Computed values

When the Hf-Zr-Au-Cu compound Hf₂Zr₂AuCu in C2/m, No. 12 (biaxially strained by -3% in the (010) plane) is calculated with LDA, the density of states within about 0.2 eV of the Fermi level is 0.573 states/eV per atom.
We ran SevenNet-l3i5+D3(BJ) (machine-learned potential) on AuAsP2Se7 in C2 and found that its shear modulus (Hill average) is 6.39 GPa, its Young's modulus (Hill average) is 17.77 GPa, its Poisson's ratio (Hill average) is 0.390, its longitudinal speed of sound in a polycrystal is 2.558 km/s, its transverse speed of sound in a polycrystal is 1.087 km/s and its elastic Debye temperature is 125.5 K.
We ran MACE-MPA-0 (machine-learned potential) on In₅B₂Sb₇ in R3m, No. 160 (remark: without LO-TO splitting) and found that its highest zone-center phonon frequency is 470 cm-1.
We ran GGA-PBEsol on lead chromium oxide (PbCrO₃) in Pm-3m, No. 221 (remark: not the ground state) and found that its volume is 11.2 Å³/atom.
When the Y-Zr compound YZr in P-6m2, No. 187 is calculated with GGA-PBE, the volume is 27.2 Å³/atom.
When the Co-Ni-Pt compound Co₂NiPt in I4/mmm, No. 139 is calculated with PET-OMat-S (machine-learned potential), the lowest optical phonon at the zone centre (negative if imaginary) is 149.5 cm⁻¹.
When Ge3SiC2 in P3m1 is calculated with TPSS (remark: doubtful: it includes the strain energy of another functional's geometry), the formation energy is 0.32 eV/atom.
When ordered Mg₀.₅Zn₀.₅O in P-3m1, No. 164 (under uniaxial strain of -2.4% in the [11-20] direction) is calculated with GGA-PBEsol (remark: without LO-TO splitting), the highest zone-center phonon frequency is 654 cm-1.
When GaAl2N3 in Cm (+3.6% biaxial strain in the (001) plane) is calculated with GGA-PBE, the longest distance from Ga to its first shell of neighbours is 2.018 Å and the strain normal to the (001) plane is -2.509 %.
In the lab, SrSnO3 (Pnma) shows a volume of 13.13 Å³/atom (diffraction). We ran MACE-MPA-0 (machine-learned potential) on tetragonal SrSnO₃ and found that its volume is 13.7 Å³/atom.
When Pb2SnO4 in P42/mbc (+2.4% biaxial strain in the (100) plane) is calculated with GGA-PBE, the energy relative to the unstrained cell is 3.579 meV/atom and the mean in-plane stress, positive in tension is 1.348 GPa.
We ran LDA on a sheet of WSSe (remark: doubtful) and found that its electron affinity is 3.52 eV.
When Li3Bi in P63/mmc is calculated with GGA-PBE, the lowest optical phonon at the zone centre (negative if imaginary) is 38.93 cm⁻¹.
We ran PET-OMat-S (machine-learned potential) on ordered Hf₀.₅Zr₀.₅TaSi₂ in Pm, No. 6 (remark: without LO-TO splitting) and found that its highest zone-center phonon frequency is 412 cm-1.
We ran PET-OMat-S (machine-learned potential) on ordered Mg₁.₅Zn₁.₅Al₂N₄ in C2, No. 5 and found that its volume is 11.5 Å³/atom.
When a sheet of SnSe (on the lattice of GeSe) is calculated with GGA-PBEsol, the mean distance to the nearest neighbour is 2.723 Å, the height between the outermost atoms is 3.399 Å and the mean distance from the Sn site to its 3 nearest neighbours is 2.847 Å.
We ran GGA-PBE on ThMn12-type LuTiFe₁₁ in Imm2, No. 44 and found that its lattice constant a is 4.713 Å, its lattice constant b is 8.341 Å and its lattice constant c is 8.468 Å.
When HfSi3O8 in P2/m is calculated with rSCAN (remark: doubtful: it includes the strain energy of another functional's geometry), the formation energy is -3.03 eV/atom.
When H2SeO3 in P1 is calculated with GLLB-SC, the mean electron effective mass is 1.25 m_e.
Experimentally, unstrained SrTiO3 (Pm-3m) has a = 3.905 Å and a density of 5.13 g/cm³ (synthetic). When cubic SrTiO₃ in Pm-3m, No. 221 (under uniaxial strain of +1.2% in the [111] direction) is calculated with LDA, the lattice constant a is 3.869 Å, the density is 5.260 g/cm³, the mean distance to the nearest neighbour is 2.092 Å, the shortest distance from O to its first shell of neighbours is 1.935 Å, the longest distance from O to its first shell of neighbours is 1.935 Å and the mean transverse strain is -0.299 %.
When hexagonal WN in P-6m2, No. 187 (under uniaxial strain of +1.5% in the [11-20] direction) is calculated with MACE-MPA-0 (machine-learned potential), the energy relative to the unstrained cell is 3.609 meV/atom and the uniaxial stress, positive in tension is 7.681 GPa.
In experiments on unstrained HfS2 (P-3m1), the highest zone-centre phonon is 336 cm⁻¹ (single crystal, Raman scattering). We ran PBE+D3(BJ) on CdI2-type HfS₂ (biaxially strained by -0.5% in the (0001) plane) (remark: without LO-TO splitting) and found that its highest zone-center phonon frequency is 337 cm-1.
We ran GGA-PBEsol on HfGeO₄ in Cmmm, No. 65 and found that its formation energy is -2.65 eV/atom.
When hcp Au in P6₃/mmc, No. 194 ((11-20)-plane biaxial strain: +1.6%, cell clamped out of plane) is calculated with PBEsol+SOC (remark: doubtful), the density of states within about 0.2 eV of the Fermi level is 0.347 states/eV per atom.
When Ge₂SbScS₅ in P3m1, No. 156 is calculated with LDA, the mean electron effective mass is 0.74 m_e.
We ran PET-OMat-S+D3(BJ) (machine-learned potential) on HgClI in P-4m2, No. 115 (remark: without LO-TO splitting) and found that its highest zone-center phonon frequency is 208 cm-1.
We ran HSE on tin lead sulfide (SnPb₂S₃) in Immm, No. 71 (biaxially strained by +1.5% in the (001) plane) and found that its calculated band gap is 0.21 eV.
We ran GGA-PBE on GaTaCGe in P3m1 (remark: doubtful: it includes the strain energy of another functional's geometry) and found that its formation energy is 0.61 eV/atom.
We ran LDA on a sheet of zirconium tin telluride (ZrSnTe₄) and found that its density of states within about 0.2 eV of the Fermi level is 0.340 states/eV per atom.
We ran PET-MAD-S 1.6 (machine-learned potential) on Sn₂CGe in R3m, No. 160 and found that its lowest optical phonon at the zone centre (negative if imaginary) is 63.36 cm⁻¹.
We ran PET-OMat-S (machine-learned potential) on Co3Ni3Cd2C2 in P4mm and found that its volume is 11.4 Å³/atom.
We ran optB88-vdW on ordered W₀.₅Mo₀.₅STe in P3m1, No. 156 and found that its volume is 22.5 Å³/atom.